DFT results

Pd8SbP2 in C2/m, No. 12 by r2SCAN+SOC → theoretical band gap 0.0 eV
Ag3Cu4 in I4/mmm, No. 139, -1% biaxial strain parallel to (001) by DFT-PBEsol → atomic volume 14 Å3/atom
CsBe4As3 in P4/mmm by DFT (LDA) → theoretical band gap 0.4 eV
NpRh2Ge2 in I4/mmm, No. 139, +4.5% [001] uniaxial strain, lateral dimensions fixed by BEEF-vdW (remark: doubtful: the cell isn't fully relaxed) → net magnetic moment μ 0.9 μ_B/atom
Co2Pt in Cmcm, No. 63, up-up-down-down antiferromagnetic order by DFT-r2SCAN → theoretical band gap 0.0 eV
CoSn4 in P4/nbm, No. 125, +0.5% biaxial strain parallel to (001) by DFT-r2SCAN (remark: doubtful) → atomic volume 23 Å3/atom
MgCdSeTe in R3m, No. 160, +2% biaxial strain parallel to (10-10) by DFT-PBEsol → atomic volume 31 Å3/atom
C4H5BrClN3 in P-1, No. 2, at p = 0.5 GPa by rVV10 → softest optical mode frequency at q = 0 (negative if unstable) 51.88 cm^-1
Al7P4Sb3 in R3, No. 146, -1% biaxial strain parallel to (11-20) by DFT-r2SCAN → atomic volume 24 Å3/atom
CoPt2Ni9 in P-3m1, No. 164, -1% biaxial strain parallel to (0001) by EAM (force field) → atomic volume 11 Å3/atom
CsNaBi2Ti4O12 in Amm2, No. 38, -0.5% biaxial strain parallel to (001) by DFT-HSE06 → theoretical band gap 4.2 eV
CoPd5 in Cmmm, No. 65 by WC → DOS within ~0.2 eV of EF 1.394 states/eV per atom, spin polarization near the Fermi level -55.07 %, highest spin moment of any atom 2.196 Bohr magnetons
BaPdLiGa in R3m, No. 160 by TPSS (remark: doubtful: it includes the strain energy of another functional's geometry) → formation enthalpy -0.5 eV per atom
TiCo2NiAl2 in Amm2, No. 38 by EAM (force field) → atomic volume 14 Å3/atom
Ti3VS3Se5 in P3m1, No. 156, +3% uniaxial strain parallel to [1-100] by HSE06+D3(BJ) → net magnetic moment μ 0.1 μ_B/atom
C16F8I2 in P21/c, at 4 GPa by r2SCAN+D3(BJ) → atomic volume 13 Å3/atom [experiment: C16F8I2 (P21/c) at ambient pressure: volume = 15.33 Å³/atom (123 K, diffraction)]
MnPdP in Pmmn, No. 59, ferromagnetic alignment by DFT (LDA) → highest spin moment of any atom 1.603 Bohr magnetons
AgMnSi in P4/nmm by rVV10 → atomic volume 15 Å3/atom
TiCr2AlC2 in P63/mmc, No. 194, -1% uniaxial strain parallel to [0001] by DFT-r2SCAN → DOS within ~0.4 eV of EF 0.508 states/eV per atom, spin polarization near the Fermi level 32.48 %, highest spin moment of any atom 1.596 Bohr magnetons
Sc4GaC2Sb in P-6m2 by DFT (LDA) → DOS within ~0.2 eV of EF 0.379 states/eV per atom
MgPtGa in I4mm, No. 107 by DFT-PBEsol (remark: doubtful: two programs disagree under PBEsol) → refractive index at a wavelength of 193 nm 1.398
Zr2ZnAl in P4/mmm by DFT (LDA) → elastic stiffness c13 99.38 GPa, elastic stiffness c33 169.4 GPa, elastic stiffness c44 99.29 GPa, ν_VRH 0.319, longitudinal wave velocity of the polycrystalline aggregate 5.383 km s⁻¹, speed of sound (shear waves, polycrystal) 2.775 km s⁻¹
Co2Al5 in P63/mmc, +1.6% biaxial strain in the (11-20) plane, other dimensions held by DFT-r2SCAN → DOS within ~0.4 eV of EF 0.263 states/eV per atom, E(ε) − E(0) 6.866 meV per atom, ⟨σ∥⟩ (tension positive) 4.991 GPa
Mo3Ni5 in Pmm2, No. 25 by DFT-r2SCAN → theoretical band gap 0.0 eV